Relaxed structures from a DFT study of Cu on C's site in Si2CN4 (Aea2)

They can include metastable forms and reference structures, such as a clean host or a free molecule. Learned potentials proposed many of the starting structures, and made any amorphous part.

A periodic cell (C11CuN48Si24, charge -2, atomic moments summing to 0.8 μB), relaxed in r2SCAN with forces of up to 0.16 eV/Å left:
84
Lattice="10.9346 0 0 5.4673 -6.963 -7.2743 5.4673 6.963 -7.2743" pbc="T T T"
C 16.409 0.056 -14.337
Cu 10.48 -0.196 -13.808
C 13.705 0.093 -11.888
N 13.582 1.29 -11.87
N 13.853 -1.105 -11.826
N 18.892 1.152 -11.776
C 19.09 -0.046 -11.671
N 19.253 -1.226 -11.493
Si 7.75 -4.019 -9.762
Si 11.447 2.846 -9.767
Si 13.195 -4.149 -9.714
Si 10.477 -2.796 -9.748
Si 15.929 -2.776 -9.688
N 10.896 1.242 -9.71
Si 16.956 2.882 -9.687
Si 14.175 4.113 -9.672
Si 8.758 4.221 -9.738
C 10.916 0.036 -9.637
N 10.933 -1.166 -9.519
N 16.167 -1.121 -9.384
C 16.422 0.056 -9.423
N 16.666 1.238 -9.393
N 17.183 -3.693 -8.967
N 14.42 -3.212 -8.956
N 8.978 -3.092 -8.957
N 12.969 3.068 -8.976
N 7.531 3.294 -8.96
N 10.267 3.839 -8.97
N 11.692 -3.756 -8.949
N 15.694 3.777 -8.922
N 12.702 0.825 -7.374
Si 6.098 -4.132 -7.271
Si 11.502 -4.107 -7.275
Si 14.246 -2.885 -7.277
Si 8.831 -2.706 -7.296
Si 13.009 2.511 -7.317
Si 7.721 2.93 -7.291
Si 10.444 4.195 -7.293
C 13.264 -0.228 -7.191
Si 15.643 3.805 -7.184
C 8.375 0.134 -7.101
N 8.257 1.333 -7.099
N 10.987 -5.702 -7.023
N 13.787 -1.29 -6.964
N 8.514 -1.062 -7.047
N 10.882 5.815 -7.048
N 5.798 -5.648 -6.745
N 15.778 -3.106 -6.566
N 13.041 -3.883 -6.526
N 7.607 -3.623 -6.543
N 10.342 -3.067 -6.522
N 6.211 3.158 -6.539
N 11.609 3.195 -6.537
N 8.911 3.932 -6.535
N 14.389 2.87 -6.447
N 15.135 5.183 -6.372
Si 14.361 4.231 -5.067
Si 7.704 -4.054 -4.894
Si 4.944 -2.781 -4.893
Si 6.081 2.822 -4.855
Si 13.16 -4.198 -4.83
Si 10.447 -2.741 -4.829
Si 11.537 2.915 -4.838
Si 8.779 4.24 -4.843
N 5.166 -1.132 -4.596
C 5.527 0.017 -4.616
C 10.966 0.088 -4.569
N 5.9 1.16 -4.57
N 10.82 -1.114 -4.536
N 11.107 1.284 -4.539
N 11.65 -3.734 -4.091
N 6.213 -3.649 -4.122
N 3.452 -3.2 -4.119
N 8.928 -3.116 -4.094
N 7.594 3.227 -4.107
N 13.044 3.279 -4.148
N 4.834 3.703 -4.092
N 10.302 3.894 -4.108
C 2.812 0.101 -2.265
N 8.23 -1.238 -2.152
N 2.946 -1.103 -2.249
C 8.16 -0.034 -2.197
N 8.061 1.17 -2.203
N 2.693 1.298 -2.234

A periodic cell (C11CuN48Si24, atomic moments summing to 2.2 μB), relaxed in r2SCAN with forces of up to 0.13 eV/Å left:
84
Lattice="10.9346 0 0 5.4673 -6.963 -7.2743 5.4673 6.963 -7.2743" pbc="T T T"
C 16.416 -0.021 -14.325
Cu 11.314 0.169 -13.959
N 19.248 -1.231 -11.932
N 13.917 -1.113 -11.87
C 19.13 -0.032 -11.915
C 13.758 0.086 -11.799
N 19.027 1.168 -11.844
N 13.62 1.279 -11.666
Si 10.448 -2.791 -9.759
Si 14.127 4.077 -9.765
Si 13.124 -4.181 -9.738
Si 7.698 -4.09 -9.662
Si 15.847 -2.859 -9.7
Si 16.915 2.756 -9.721
Si 11.391 2.852 -9.732
Si 8.67 4.192 -9.708
N 10.975 -1.19 -9.625
C 10.966 0.018 -9.589
N 10.963 1.223 -9.511
N 16.17 -1.23 -9.408
C 16.424 -0.053 -9.437
N 16.696 1.118 -9.393
N 11.612 -3.815 -8.979
N 14.344 -3.246 -8.96
N 8.917 -3.046 -8.992
N 7.458 3.231 -8.958
N 12.897 3.162 -8.962
N 15.625 3.64 -8.992
N 10.18 3.813 -8.954
N 17.098 -3.768 -8.913
Si 11.461 -4.174 -7.298
Si 14.131 -2.844 -7.305
Si 8.915 -2.553 -7.335
N 9.008 -0.868 -7.26
Si 13.034 2.754 -7.305
Si 7.647 2.905 -7.285
Si 15.751 3.973 -7.326
Si 10.381 4.151 -7.279
Si 6.125 -3.775 -7.199
N 13.576 -1.268 -7.097
C 13.503 -0.067 -7.109
C 8.502 0.215 -7.122
N 13.42 1.134 -7.065
N 16.092 5.636 -7.107
N 11.015 -5.781 -7.024
N 10.89 5.738 -7.015
N 8.035 1.307 -6.932
N 12.993 -3.89 -6.546
N 7.572 -3.167 -6.509
N 10.309 -3.16 -6.539
N 15.661 -3.031 -6.533
N 11.54 3.107 -6.521
N 6.115 3.174 -6.545
N 14.272 3.673 -6.528
N 8.841 3.9 -6.537
N 6.397 -5.176 -6.242
Si 7.527 -4.162 -5.001
Si 13.111 -4.188 -4.856
Si 5.995 2.844 -4.864
Si 14.154 4.097 -4.864
Si 10.359 -2.873 -4.84
Si 4.85 -2.742 -4.83
Si 11.434 2.761 -4.832
Si 8.73 4.21 -4.846
C 10.937 -0.063 -4.558
C 5.402 0.056 -4.578
N 5.685 1.224 -4.568
N 10.787 -1.258 -4.511
N 5.109 -1.109 -4.522
N 11.096 1.135 -4.536
N 8.823 -3.193 -4.154
N 11.579 -3.878 -4.123
N 6.1 -3.661 -4.094
N 3.341 -3.153 -4.108
N 12.951 3.15 -4.078
N 7.495 3.245 -4.119
N 4.751 3.779 -4.141
N 10.228 3.754 -4.099
N 8.022 1.145 -2.265
N 2.832 -1.139 -2.158
C 8.192 -0.051 -2.237
N 8.371 -1.241 -2.149
C 2.75 0.064 -2.148
N 2.673 1.269 -2.066

A periodic cell (C11CuN48Si24, charge -2, atomic moments summing to 0.8 μB), relaxed in r2SCAN with forces of up to 0.13 eV/Å left:
84
Lattice="10.9346 0 0 5.4673 -6.963 -7.2743 5.4673 6.963 -7.2743" pbc="T T T"
C 16.403 0 -14.342
Cu 10.93 -0.001 -13.499
N 13.877 -1.19 -11.782
C 13.752 0.012 -11.761
C 19.055 -0.012 -11.755
N 18.921 1.189 -11.786
N 19.155 -1.209 -11.632
N 13.66 1.21 -11.648
Si 7.746 -4.05 -9.776
Si 10.471 -2.819 -9.765
Si 11.4 2.816 -9.764
Si 14.122 4.053 -9.775
Si 13.163 -4.204 -9.737
Si 15.91 -2.848 -9.702
Si 16.893 2.851 -9.702
Si 8.708 4.204 -9.737
N 10.995 -1.209 -9.568
C 10.936 -0.002 -9.594
N 10.877 1.206 -9.567
N 16.216 -1.193 -9.413
C 16.4 0.002 -9.442
N 16.585 1.197 -9.406
N 11.657 -3.817 -8.976
N 17.148 -3.804 -8.96
N 14.388 -3.252 -8.979
N 8.954 -3.078 -8.991
N 12.917 3.076 -8.992
N 7.481 3.255 -8.98
N 10.213 3.813 -8.976
N 15.656 3.808 -8.96
Si 11.471 -4.157 -7.296
Si 14.213 -2.927 -7.301
Si 8.878 -2.623 -7.334
N 8.848 -0.935 -7.257
N 13.015 0.932 -7.262
Si 12.992 2.621 -7.334
Si 7.656 2.929 -7.302
Si 10.399 4.156 -7.297
Si 6.174 -4.042 -7.232
Si 15.694 4.041 -7.231
C 13.415 -0.194 -7.147
C 8.453 0.194 -7.148
N 10.964 -5.757 -7.034
N 13.778 -1.331 -6.985
N 8.095 1.333 -6.992
N 10.905 5.757 -7.043
N 15.728 -3.181 -6.573
N 6.142 3.18 -6.573
N 13.006 -3.911 -6.547
N 7.59 -3.336 -6.543
N 10.332 -3.117 -6.546
N 11.539 3.118 -6.546
N 14.282 3.328 -6.54
N 8.864 3.913 -6.547
N 6.356 -5.421 -6.277
N 15.503 5.418 -6.28
Si 7.497 -4.307 -5.063
Si 14.376 4.31 -5.065
Si 4.904 -2.819 -4.895
Si 6.032 2.817 -4.895
Si 13.106 -4.166 -4.844
Si 10.33 -2.83 -4.84
Si 11.539 2.832 -4.84
Si 8.762 4.166 -4.844
N 5.201 -1.173 -4.657
C 5.469 -0.001 -4.682
N 5.735 1.172 -4.65
C 10.935 0.001 -4.573
N 10.684 -1.181 -4.544
N 11.185 1.184 -4.538
N 8.825 -3.252 -4.158
N 13.043 3.257 -4.158
N 11.59 -3.776 -4.11
N 6.123 -3.722 -4.116
N 3.381 -3.156 -4.134
N 7.555 3.155 -4.134
N 4.813 3.72 -4.116
N 10.278 3.778 -4.11
N 8.19 -1.283 -2.234
N 2.9 -1.125 -2.198
C 8.123 -0.082 -2.246
C 2.812 0.083 -2.247
N 8.042 1.127 -2.201
N 2.738 1.283 -2.24

A periodic cell (C11CuN48Si24, atomic moments summing to 2.2 μB), relaxed in r2SCAN with forces of up to 0.26 eV/Å left:
84
Lattice="10.9346 0 0 5.4673 -6.963 -7.2743 5.4673 6.963 -7.2743" pbc="T T T"
C 16.401 0.032 -14.331
Cu 10.528 -0.139 -13.975
C 13.687 0.073 -11.916
N 13.541 1.27 -11.933
N 19.099 -1.275 -11.763
N 13.818 -1.124 -11.845
C 19.026 -0.071 -11.83
N 18.933 1.137 -11.827
Si 7.746 -4.062 -9.752
Si 11.431 2.821 -9.77
Si 13.2 -4.16 -9.708
Si 10.479 -2.828 -9.739
Si 15.893 -2.736 -9.717
N 10.915 1.214 -9.652
Si 16.962 2.875 -9.69
Si 14.173 4.12 -9.661
Si 8.752 4.204 -9.733
C 10.913 0.008 -9.607
N 10.904 -1.197 -9.526
N 16.12 -1.1 -9.388
C 16.386 0.073 -9.42
N 16.632 1.251 -9.375
N 11.689 -3.786 -8.95
N 17.181 -3.618 -8.984
N 14.413 -3.205 -8.951
N 8.976 -3.132 -8.958
N 12.954 3.076 -8.993
N 7.531 3.271 -8.958
N 10.263 3.826 -8.976
N 15.71 3.796 -8.921
Si 11.497 -4.141 -7.275
Si 6.122 -3.953 -7.317
Si 14.222 -2.885 -7.277
Si 8.845 -2.723 -7.299
N 12.87 0.884 -7.3
Si 12.968 2.571 -7.34
Si 7.739 2.878 -7.3
Si 10.419 4.189 -7.296
Si 15.747 3.813 -7.208
N 5.775 -5.613 -7.088
N 8.484 -1.098 -7.055
C 13.36 -0.202 -7.128
C 8.382 0.101 -7.103
N 8.292 1.301 -7.095
N 10.973 -5.725 -7.013
N 10.887 5.792 -7.04
N 13.807 -1.298 -6.907
N 13.041 -3.903 -6.534
N 7.598 -3.629 -6.525
N 10.339 -3.095 -6.524
N 15.762 -3.139 -6.547
N 6.208 3.069 -6.531
N 11.572 3.172 -6.538
N 14.312 3.18 -6.51
N 8.881 3.922 -6.546
N 15.481 5.206 -6.242
Si 14.329 4.172 -5.008
Si 7.717 -4.055 -4.862
Si 4.93 -2.797 -4.867
Si 8.776 4.227 -4.856
Si 13.147 -4.196 -4.838
Si 10.452 -2.747 -4.836
Si 6.099 2.782 -4.828
Si 11.514 2.881 -4.838
N 5.204 -1.169 -4.572
C 5.529 -0.011 -4.579
C 10.949 0.073 -4.555
N 10.83 -1.131 -4.532
N 5.862 1.143 -4.522
N 11.061 1.272 -4.51
N 11.641 -3.757 -4.094
N 6.186 -3.717 -4.146
N 3.44 -3.218 -4.115
N 8.932 -3.117 -4.078
N 7.6 3.212 -4.102
N 13.053 3.191 -4.146
N 4.826 3.676 -4.098
N 10.304 3.897 -4.119
N 2.929 -1.123 -2.245
C 8.195 -0.033 -2.154
C 2.751 0.072 -2.217
N 8.111 1.17 -2.18
N 8.275 -1.236 -2.057
N 2.566 1.261 -2.123

A periodic cell (C23CuN96Si48, charge -3), relaxed in r2SCAN:
168
Lattice="0 -13.9259 0 0 0 -14.5487 10.9346 -6.963 -7.2743" pbc="T T T"
N 10.228 -17.11 -21.088
N 9.913 -8.498 -20.849
Si 8.961 -9.517 -19.662
Si 7.646 -18.08 -19.36
Si 10.384 -16.748 -19.411
C 10.933 -13.926 -19.184
N 10.687 -15.104 -19.15
N 7.912 -5.751 -18.969
C 8.13 -6.945 -18.934
N 8.289 -8.13 -18.793
N 8.851 -17.071 -18.652
N 7.557 -10.602 -18.731
N 10.279 -10.174 -18.635
Si 7.716 -10.999 -17.1
Si 8.714 -16.686 -16.985
Si 10.435 -9.782 -17.004
Si 4.978 -9.731 -17.045
Si 5.974 -4.087 -16.97
N 5.419 -8.102 -16.88
C 8.216 -13.855 -16.808
N 8.088 -12.659 -16.84
C 5.497 -6.905 -16.803
N 8.34 -15.058 -16.709
N 10.864 -8.168 -16.687
N 5.57 -5.704 -16.673
N 6.196 -10.691 -16.282
N 3.456 -10.03 -16.276
N 7.489 -17.651 -16.221
N 10.218 -17.082 -16.223
N 8.926 -10.11 -16.23
N 4.768 -3.114 -16.208
Si 7.657 -18.059 -14.563
Si 10.378 -16.745 -14.551
Si 6.04 -11.076 -14.617
Si 8.764 -9.778 -14.57
Si 3.371 -9.585 -14.595
N 3.473 -7.889 -14.554
Si 4.948 -16.709 -14.525
Si 0.686 -11.012 -14.464
Si 2.209 -4.057 -14.532
N 5.698 -12.722 -14.387
C 3.035 -6.779 -14.411
N 8.047 -5.765 -14.353
N 5.433 -15.114 -14.255
N 10.741 -15.116 -14.258
C 5.552 -13.915 -14.349
C 10.933 -13.925 -14.292
N 8.4 -8.148 -14.26
C 8.22 -6.958 -14.338
N 2.649 -5.652 -14.226
N 4.831 -10.144 -13.853
N 6.141 -17.739 -13.799
N 8.87 -17.107 -13.784
N 7.552 -10.753 -13.837
N 2.054 -10.189 -13.782
N 10.27 -10.143 -13.794
N 0.705 -3.777 -13.813
N 3.427 -3.076 -13.782
N 1.018 -12.388 -13.576
Cu 0.001 0 -13.49
Si 1.971 -11.37 -12.389
Si 7.665 -11.12 -12.162
Si 4.858 -9.872 -12.156
Si 8.721 -16.772 -12.102
Si 10.396 -9.79 -12.113
Si 6.004 -4.215 -12.127
Si 0.549 -4.141 -12.136
Si 3.286 -2.807 -12.084
C 8.186 -13.955 -11.903
N 8.047 -12.759 -11.931
N 5.247 -8.224 -11.859
N 10.742 -8.152 -11.85
C 5.453 -7.041 -11.906
C 10.933 -6.962 -11.878
N 0.245 -5.784 -11.875
N 5.669 -5.849 -11.896
N 8.325 -15.152 -11.817
N 3.015 -15.137 -11.69
C 2.804 -13.942 -11.66
N 2.651 -12.756 -11.524
N 3.376 -10.283 -11.456
N 7.521 -17.774 -11.372
N 10.243 -17.112 -11.358
N 6.149 -10.782 -11.434
N 0.654 -10.715 -11.361
N 8.886 -10.184 -11.379
N 2.082 -3.819 -11.378
N 4.805 -3.248 -11.363
Si 5.956 -11.155 -9.77
Si 3.216 -9.887 -9.824
Si 7.677 -18.13 -9.691
Si 4.958 -16.798 -9.694
Si 10.412 -16.774 -9.667
Si 0.497 -11.106 -9.73
Si 8.695 -9.841 -9.689
Si 2.218 -4.201 -9.71
N 5.513 -12.785 -9.609
N 2.844 -8.228 -9.562
C 5.434 -13.982 -9.529
N 8.216 -8.229 -9.49
C 2.716 -7.032 -9.532
C 8.144 -7.028 -9.47
C -0.001 0 -9.461
N 5.361 -15.182 -9.396
N 10.769 -15.123 -9.421
C 10.933 -13.925 -9.443
N 0.069 -12.722 -9.415
N 2.593 -5.828 -9.433
N 8.051 -5.825 -9.415
N 7.478 -10.857 -9.001
N 2.006 -10.778 -8.957
N 4.736 -10.196 -9.008
N 6.164 -17.771 -8.935
N 8.882 -17.146 -8.95
N 10.23 -10.102 -8.935
N 0.713 -3.808 -8.948
N 3.443 -3.236 -8.947
Si 8.724 -16.83 -7.258
N 7.456 -13 -7.282
Si 7.561 -11.304 -7.321
Si 2.168 -11.11 -7.295
Si 4.893 -9.811 -7.343
Si 5.983 -4.178 -7.252
Si 0.554 -4.143 -7.275
Si 3.275 -2.828 -7.289
Si 10.245 -9.875 -7.187
N 2.884 -15.123 -7.078
C 7.895 -14.11 -7.138
C 2.712 -13.929 -7.064
N 5.234 -8.165 -7.113
C 5.38 -6.972 -7.076
N 8.283 -15.235 -6.952
N 2.534 -12.739 -6.986
N 0.19 -5.772 -6.981
N 5.5 -5.773 -6.983
N 6.101 -10.742 -6.579
N 3.382 -10.135 -6.562
N 7.504 -17.81 -6.509
N 0.662 -10.745 -6.521
N 8.878 -10.701 -6.507
N 2.062 -3.779 -6.51
N 4.791 -3.147 -6.525
Si 4.928 -16.671 -4.853
Si 6.074 -11.014 -4.881
Si 3.268 -9.766 -4.888
Si 0.536 -11.096 -4.839
Si 2.212 -4.113 -4.827
N 2.884 -8.127 -4.657
N 5.261 -15.037 -4.625
C 5.478 -13.845 -4.633
N 0.19 -12.734 -4.576
N 5.686 -12.663 -4.583
C 2.746 -6.931 -4.628
N 2.607 -5.734 -4.542
N 4.784 -10.104 -4.16
N 6.128 -17.635 -4.089
N 2.045 -10.702 -4.105
N 0.69 -3.775 -4.083
N 3.411 -3.111 -4.097
Si 2.238 -11.045 -2.416
Si 0.52 -4.113 -2.391
Si 3.255 -2.757 -2.416
C 2.788 -13.859 -2.197
N 2.716 -12.658 -2.218
N 2.881 -15.062 -2.14
N 0.163 -5.764 -2.146
N 0.702 -10.785 -1.663
N 2.05 -3.74 -1.675

A periodic cell (C23CuN96Si48, charge -1, atomic moments summing to 1.5 μB), relaxed in r2SCAN with forces of up to 0.12 eV/Å left:
168
Lattice="0 -13.9259 0 0 0 -14.5487 10.9346 -6.963 -7.2743" pbc="T T T"
Cu 10.474 -7.204 -21.241
N 10.257 -17.109 -21.08
N 9.928 -8.787 -20.792
Si 8.85 -9.783 -19.597
Si 7.658 -18.185 -19.382
Si 10.381 -16.787 -19.404
N 10.698 -15.164 -19.085
C 8.071 -7.089 -19.054
N 7.982 -5.877 -19.067
N 8.141 -8.289 -18.965
N 8.881 -17.196 -18.66
N 7.543 -10.767 -18.696
N 10.253 -10.313 -18.635
Si 8.725 -16.757 -17.004
Si 7.697 -11.096 -17.04
Si 4.971 -9.753 -17.008
Si 10.414 -9.833 -17.015
Si 5.986 -4.126 -16.965
N 8.35 -15.128 -16.782
C 8.199 -13.928 -16.776
N 10.794 -8.188 -16.817
N 8.044 -12.735 -16.706
N 5.315 -8.125 -16.721
C 5.457 -6.931 -16.72
N 5.593 -5.734 -16.649
N 6.185 -10.719 -16.255
N 3.456 -10.109 -16.257
N 7.505 -17.7 -16.224
N 10.24 -17.12 -16.244
N 8.915 -10.16 -16.23
N 4.787 -3.128 -16.217
Si 7.663 -18.059 -14.554
Si 10.393 -16.734 -14.574
Si 0.568 -11.052 -14.59
Si 6.023 -11.069 -14.582
Si 8.757 -9.778 -14.571
Si 3.296 -9.74 -14.585
Si 2.259 -4.125 -14.557
Si 4.947 -16.698 -14.54
N 0.156 -12.655 -14.406
C 2.869 -6.912 -14.386
N 2.828 -5.708 -14.393
N 5.341 -15.082 -14.265
N 10.757 -15.1 -14.33
C 5.486 -13.886 -14.321
N 5.632 -12.691 -14.314
N 2.932 -8.113 -14.328
N 8.384 -8.146 -14.312
C 8.205 -6.954 -14.328
N 8.021 -5.762 -14.28
N 6.156 -17.681 -13.797
N 8.884 -17.093 -13.81
N 2.072 -10.668 -13.824
N 7.533 -10.73 -13.813
N 4.807 -10.095 -13.832
N 10.263 -10.117 -13.786
N 0.735 -3.956 -13.797
N 3.428 -3.108 -13.787
Si 2.203 -11.081 -12.165
Si 4.93 -9.752 -12.153
Si 8.723 -16.744 -12.132
Si 7.668 -11.096 -12.14
Si 10.393 -9.761 -12.104
Si 0.596 -4.229 -12.094
Si 5.999 -4.123 -12.125
Si 3.287 -2.778 -12.103
C 10.908 -20.858 -11.876
N 8.297 -15.129 -11.876
C 2.763 -13.893 -11.896
C 8.153 -13.932 -11.91
N 2.596 -12.703 -11.932
N 7.999 -12.737 -11.887
N 5.282 -8.126 -11.876
C 5.439 -6.932 -11.904
N 5.589 -5.738 -11.871
N 2.942 -15.082 -11.796
N 10.711 -8.122 -11.83
C 0.073 -7.037 -11.83
N 0.404 -5.88 -11.78
N 7.527 -17.739 -11.382
N 10.246 -17.069 -11.39
N 0.694 -10.761 -11.393
N 6.151 -10.712 -11.419
N 8.89 -10.166 -11.351
N 3.419 -10.122 -11.399
N 2.094 -3.77 -11.357
N 4.811 -3.134 -11.364
Si 5.935 -11.134 -9.771
Si 7.669 -18.14 -9.71
Si 4.972 -16.736 -9.68
Si 10.375 -16.717 -9.71
N 5.383 -12.732 -9.679
Si 0.528 -11.131 -9.722
Si 8.69 -9.871 -9.655
Si 3.25 -9.769 -9.723
Si 2.24 -4.126 -9.681
N 10.588 -15.06 -9.451
C 5.397 -13.93 -9.544
C 10.899 -13.896 -9.468
C 8.127 -7.058 -9.461
C 2.754 -6.945 -9.458
N 7.978 -5.862 -9.492
C 0.011 -0.029 -9.525
N 5.394 -15.127 -9.367
N 0.167 -12.758 -9.445
N 8.255 -8.257 -9.38
N 2.859 -8.147 -9.448
N 2.652 -5.745 -9.405
N 8.897 -17.197 -8.951
N 7.46 -10.903 -8.992
N 2.039 -10.749 -8.973
N 4.769 -10.132 -8.982
N 6.164 -17.747 -8.949
N 10.219 -10.203 -8.906
N 0.721 -3.778 -8.933
N 3.449 -3.147 -8.935
Si 8.725 -16.873 -7.266
N 7.319 -13.117 -7.344
Si 7.487 -11.43 -7.335
Si 2.189 -11.089 -7.292
Si 4.925 -9.801 -7.299
Si 5.987 -4.19 -7.274
Si 0.553 -4.124 -7.259
Si 3.296 -2.793 -7.259
C 7.835 -14.192 -7.162
Si 10.241 -10.172 -7.175
C 5.424 -6.988 -7.051
N 2.932 -15.093 -6.992
C 2.75 -13.901 -7.029
N 2.566 -12.71 -7.003
N 5.331 -8.187 -7.016
C 0.005 -6.945 -7.044
N 0.187 -5.754 -6.969
N 5.502 -5.785 -7.026
N 8.307 -15.276 -6.94
N 3.394 -10.1 -6.558
N 7.521 -17.864 -6.525
N 8.835 -10.896 -6.495
N 6.084 -10.808 -6.55
N 0.674 -10.731 -6.543
N 2.067 -3.755 -6.51
N 4.812 -3.165 -6.522
Si 0.531 -11.076 -4.864
Si 3.277 -9.745 -4.879
Si 4.968 -16.724 -4.847
Si 6.025 -11.093 -4.85
Si 2.222 -4.1 -4.831
N 5.372 -15.111 -4.582
C 5.472 -13.906 -4.59
N 0.163 -12.704 -4.59
N 2.897 -8.116 -4.617
C 2.744 -6.92 -4.612
N 5.569 -12.707 -4.535
N 2.588 -5.725 -4.546
N 6.15 -17.734 -4.098
N 2.054 -10.71 -4.136
N 4.791 -10.102 -4.131
N 0.703 -3.735 -4.082
N 3.439 -3.124 -4.098
Si 2.214 -11.04 -2.456
Si 0.556 -4.117 -2.408
Si 3.28 -2.755 -2.426
N 2.929 -15.052 -2.165
C 2.728 -13.863 -2.196
N 2.527 -12.676 -2.172
N 0.267 -5.766 -2.156
N 0.732 -10.608 -1.702
N 2.06 -3.713 -1.67

A periodic cell (C23CuN96Si48, charge +1), relaxed in r2SCAN with forces of up to 0.17 eV/Å left:
168
Lattice="0 -13.9259 0 0 0 -14.5487 10.9346 -6.963 -7.2743" pbc="T T T"
N 10.685 -8.567 -21.424
N 10.189 -16.933 -21.059
Si 7.634 -18.216 -19.373
Si 8.722 -9.941 -19.422
Si 10.317 -16.705 -19.348
N 8.354 -8.294 -19.329
C 8.156 -7.11 -19.215
N 7.976 -5.924 -19.071
N 10.549 -15.069 -19.013
C 10.933 -13.926 -19.04
N 10.248 -10.236 -18.665
N 8.846 -17.226 -18.637
N 7.492 -10.847 -18.637
Si 8.676 -16.827 -16.965
Si 7.67 -11.182 -16.957
Si 4.986 -9.786 -17.004
Si 10.396 -9.798 -16.997
Si 5.947 -4.181 -16.945
N 5.446 -8.179 -16.784
N 10.691 -8.142 -16.827
C 10.932 -6.96 -16.841
N 8.257 -15.207 -16.742
C 8.149 -14.007 -16.729
N 8.035 -12.806 -16.661
C 5.463 -6.975 -16.734
N 5.482 -5.774 -16.623
N 7.479 -17.804 -16.207
N 10.21 -17.142 -16.231
N 6.16 -10.78 -16.222
N 8.9 -10.199 -16.235
N 3.464 -10.094 -16.242
N 4.782 -3.124 -16.222
Si 10.364 -16.747 -14.561
Si 0.586 -10.726 -14.551
Si 8.751 -9.809 -14.561
Si 3.369 -9.635 -14.591
Si 2.298 -4.049 -14.557
Si 7.626 -18.116 -14.523
Si 4.957 -16.67 -14.549
Si 6.006 -11.084 -14.537
C 10.932 -13.922 -14.355
N 3.103 -7.988 -14.43
C 2.977 -6.796 -14.402
N 5.431 -15.076 -14.305
N 10.703 -15.107 -14.328
C 5.493 -13.874 -14.29
N 8.379 -8.18 -14.331
C 8.168 -6.995 -14.292
N 2.888 -5.6 -14.322
N 5.554 -12.673 -14.209
N 0.263 -12.336 -14.154
N 7.952 -5.812 -14.191
Cu 0.013 -0.008 -14.016
N 6.117 -17.697 -13.791
N 8.859 -17.137 -13.809
N 7.535 -10.77 -13.804
N 2.067 -10.415 -13.781
N 10.264 -10.156 -13.802
N 4.828 -10.056 -13.801
N 0.741 -3.967 -13.785
N 3.413 -2.987 -13.789
Si 8.69 -16.764 -12.141
N 2.58 -12.591 -12.051
Si 7.668 -11.122 -12.127
Si 2.208 -10.945 -12.145
Si 10.411 -9.788 -12.126
Si 4.963 -9.711 -12.117
Si 0.614 -4.186 -12.071
Si 5.958 -4.106 -12.114
Si 3.294 -2.668 -12.098
N 8.272 -15.147 -11.895
C 8.144 -13.948 -11.89
C 2.775 -13.775 -11.936
C 10.932 -6.961 -11.88
C 5.437 -6.9 -11.857
N 2.952 -14.961 -11.79
N 8.01 -12.75 -11.823
N 10.774 -8.158 -11.848
N 5.382 -8.105 -11.83
N 5.489 -5.698 -11.817
N 0.382 -5.821 -11.729
N 7.498 -17.756 -11.377
N 10.217 -17.091 -11.39
N 0.683 -10.651 -11.388
N 6.152 -10.722 -11.393
N 8.894 -10.161 -11.377
N 3.436 -10.035 -11.362
N 2.084 -3.66 -11.362
N 4.803 -3.068 -11.36
Si 7.64 -18.163 -9.713
Si 4.982 -16.699 -9.67
Si 10.311 -16.691 -9.728
Si 0.532 -11.085 -9.72
Si 5.941 -11.095 -9.732
Si 8.731 -9.87 -9.693
Si 3.258 -9.699 -9.682
Si 2.253 -4.054 -9.689
C 5.465 -13.907 -9.461
C 10.933 -13.928 -9.482
N 0.238 -12.741 -9.543
N 5.477 -12.703 -9.516
C 2.78 -6.874 -9.453
N 7.951 -5.886 -9.475
N 2.673 -5.674 -9.462
N 10.436 -15.025 -9.446
N 2.892 -8.075 -9.388
C 8.23 -7.058 -9.438
N 5.449 -15.107 -9.345
N 8.524 -8.227 -9.332
N 7.462 -10.789 -8.968
N 2.029 -10.683 -8.96
N 10.213 -10.397 -8.954
N 0.719 -3.738 -8.957
N 6.145 -17.757 -8.947
N 8.873 -17.228 -8.942
N 4.768 -10.101 -8.948
N 3.45 -3.075 -8.933
Si 8.633 -16.841 -7.282
Si 7.558 -11.252 -7.318
Si 2.178 -11.071 -7.286
Si 10.345 -10.172 -7.277
Si 4.923 -9.798 -7.262
Si 5.968 -4.212 -7.275
Si 0.564 -4.134 -7.287
N 7.814 -12.901 -7.165
Si 3.301 -2.764 -7.249
C 7.953 -14.092 -7.128
N 2.55 -12.7 -7.055
N 0.226 -5.774 -7.054
N 8.055 -15.286 -7.041
C 2.761 -13.884 -7.016
C 5.432 -7.007 -7.017
N 5.487 -5.805 -7.034
N 2.976 -15.067 -6.915
N 5.377 -8.209 -6.933
N 7.513 -17.897 -6.515
N 6.1 -10.826 -6.527
N 0.665 -10.726 -6.527
N 8.863 -10.477 -6.507
N 3.394 -10.111 -6.529
N 2.07 -3.744 -6.536
N 4.812 -3.182 -6.517
Si 0.518 -11.097 -4.852
Si 3.261 -9.76 -4.851
Si 2.238 -4.12 -4.868
Si 4.969 -16.776 -4.839
Si 5.965 -11.17 -4.843
C 5.49 -13.982 -4.581
N 5.549 -12.777 -4.559
N 0.156 -12.728 -4.575
C 2.784 -6.935 -4.616
N 2.66 -5.737 -4.627
N 5.434 -15.184 -4.536
N 2.916 -8.133 -4.544
N 6.126 -17.813 -4.086
N 2.035 -10.723 -4.103
N 4.777 -10.16 -4.118
N 0.711 -3.795 -4.116
N 3.429 -3.128 -4.104
Si 0.619 -4.2 -2.456
Si 2.199 -11.017 -2.42
Si 3.285 -2.724 -2.439
N 2.966 -15.003 -2.199
C 2.699 -13.829 -2.165
N 0.497 -5.867 -2.177
N 2.416 -12.658 -2.061
N 0.715 -10.499 -1.681
N 2.055 -3.663 -1.667
